DFT results

defect chalcopyrite CdGa2Te4 (I-4); PBE; volume: 33.5 Å³/atom [lab value: volume = 31.32 Å³/atom (diffraction)]
orthorhombic SiGeO4 (Cmmm); SevenNet-0 (machine-learned potential); volume: 8.9 Å³/atom
trigonal CoFeNi (P3m1); MACE-MPA-0 (machine-learned potential); volume: 11.3 Å³/atom
monoclinic Co2WTeO8 (P2); PBE; volume: 11.2 Å³/atom
orthorhombic MgAgP (Pnma); PBE; volume: 17.7 Å³/atom
tetragonal TaNbC2 (P4/mmm); optB88-vdW; volume: 11.3 Å³/atom
Li2CuMn3O8 (R-3m); SevenNet-l3i5 (machine-learned potential); volume: 10.4 Å³/atom
trigonal LaScAl2O6 (P-3m1); MACE-MPA-0+D3(BJ) (machine-learned potential); volume: 11.8 Å³/atom